Computed values

Q: What does PBEsol+DMFT give for SnTiS2Se2 (space group P3m1) (at 4 GPa)?
A: The largest persistent d-electron local moment in the paramagnet is 0.031 Bohr magnetons and the maximum instantaneous local moment of a d shell is 1.448 Bohr magnetons.

Q: What does MACE-MPA-0 (machine-learned potential) give for Al₄In₂P₃Sb₃ (space group P3m1) (ε_biax = -1% in the (112̄0) plane)?
A: The minimum optical phonon frequency ω_min at the Γ point (imaginary modes negative) is 25.63 cm^-1.

Task: estimate the r²SCAN result for Ta2NbSi (space group Ama2) (-1% biaxial strain in the (010) plane).
Answer: electronic density of states near the Fermi level (within about 0.2 eV) 1.043 states/eV per atom, E_strained − E_unstrained 3.361 meV atom⁻¹ and average in-plane normal stress (+ tensile, − compressive) -3.173 GPa

Task: estimate the HSE result for AuInTe2 (space group P1).
Answer: bulk modulus 15 GPa

Task: estimate the r²SCAN result for ordered Ga₀.₂Al₀.₈As₀.₈Sb₀.₂ (space group I4̄m2).
Answer: directionally averaged lattice thermal conductivity κ_L at 300 K 35.85 W/m·K, basal-plane (⊥ c) lattice thermal conductivity at T = 300 K 41.96 W/m·K and mean κ_lat of the monoisotopic crystal at T = 300 K 36.45 W/m·K

Q: What does r2SCAN+D3(BJ)-ATM give for O₄PTa (space group Cm)?
A: The volume per atom is 13 A^3/atom.

Q: What does optPBE-vdW give for AuMgPtSc (space group F4̄3m) (constrained to the MgScPtCu lattice) (remark: without LO-TO splitting)?
A: The maximum zone-center phonon frequency (no LO-TO splitting) is 287 cm^-1.

Task: estimate the AM05 result for GaNbZr (space group I4/mmm).
Answer: electronic density of states near the Fermi level (within about 0.4 eV) 0.782 states/eV per atom

Q: What does PET-OMat-S+D3(BJ) (machine-learned potential) give for O₂Pd (space group P6₃mc) (ε_biax = +0.5% in the (0001) plane)?
A: The E_strained − E_unstrained is 0.608 meV atom⁻¹ and the average in-plane normal stress (+ tensile, − compressive) is 1.685 GPa.

Q: What does HSE give for Bi₂CaMn₂ (space group P2₁/m) (remark: not the ground state; doubtful: it relaxed to a cell whose proportions differ from the given one's by over 8%)?
A: The electronic density of states near the Fermi level (within about 0.2 eV) is 0.196 states/eV per atom, the spin polarisation of the electronic states near the Fermi level is -40.34 % and the highest spin magnetic moment among all atomic sites is 4.717 Bohr magnetons.
In experiments on Bi2CaMn2 (trigonal CaAl2Si2-type, P-3m1), the ordered moment is 3.85 μB (for Mn, neutron diffraction).

Task: estimate the HISS+SOC result for Li₃O₄P (space group P3̄m1).
Answer: theoretical band-gap energy 8.6 eV
When Li3O4P (Pnma) is measured, the optical gap is 8.37 eV (single crystal, 78 K, optical absorption edge at K = 100 cm-1).

Q: What does LDA give for CHfV₂ (space group Cmmm)?
A: The electronic density of states near the Fermi level (within about 0.2 eV) is 0.774 states/eV per atom and the average band velocity magnitude at E_F is 2.670 10⁵ m/s.

Task: estimate the LDA result for CoCu₁₀Pt (space group C2/m) (remark: doubtful: it includes the strain energy of another functional's geometry).
Answer: PtCu₅–CoCu₅ mixing energy (Cmmm endmembers as reference) 10.55 meV atom⁻¹

Q: What does r²SCAN give for Au₂B (space group P6₃/mmc) (constrained to the Pt₂B lattice)?
A: The e-ph resistivity at 300 K (I ∥ ab) is 10.52 micro-ohm cm, the phonon-limited resistivity along the c axis at 300 K is 8.882 micro-ohm cm, the λ_e-ph is 0.454 and the average distance an electron travels between collisions at 300 K is 9.694 nm.

Q: What does HSE give for S₂SbY₃ (space group Immm) (remark: without LO-TO splitting)?
A: The maximum zone-center phonon frequency (no LO-TO splitting) is 272 cm^-1.

Task: estimate the r²SCAN result for Co₃RuSr₈ (space group Pm3̄m) (remark: doubtful).
Answer: net spin moment 0.4 μ_B/atom

Task: estimate the GGA-PBEsol result for GeO₆SnZr (space group Cm).
Answer: volume per atom 12 A^3/atom

Q: What does LDA give for Al₂S₂Se (space group I4₁md)?
A: The volume per atom is 23 A^3/atom.

Q: What does PET-OMAD-S (machine-learned potential) give for HfZn₃ (space group Pm3̄m)?
A: The volume per atom is 16 A^3/atom.

Q: What does GGA-PBEsol give for CuGe₂PtSr (space group I4̄m2)?
A: The volume per atom is 19 A^3/atom.

Task: estimate the GGA-PBEsol result for CHf₂N₃Nb₂ (space group Pmmm).
Answer: calculated density 11.18 g/cm3, avg. NN distance r_NN 2.205 Å, lattice parameter along the a axis 3.145 Å, b-axis length 4.468 Å, c-axis length 6.310 Å and average Nb-site bond length (6 nearest neighbors) 2.231 Å

Q: What does r²SCAN give for BiO₂Rb (space group C2/c)?
A: The volume per atom is 21 A^3/atom.

Q: What does GGA-PBEsol give for CsLiMgO₂ (space group C2/m)?
A: The mean electronic dielectric constant ε_∞ is 3.586 and the directionally averaged long-wavelength refractive index is 1.894.

Q: What does GGA-PBEsol give for MgNbZn₂ (space group P4/mmm)?
A: The heat of formation is -0.1 eV atom⁻¹.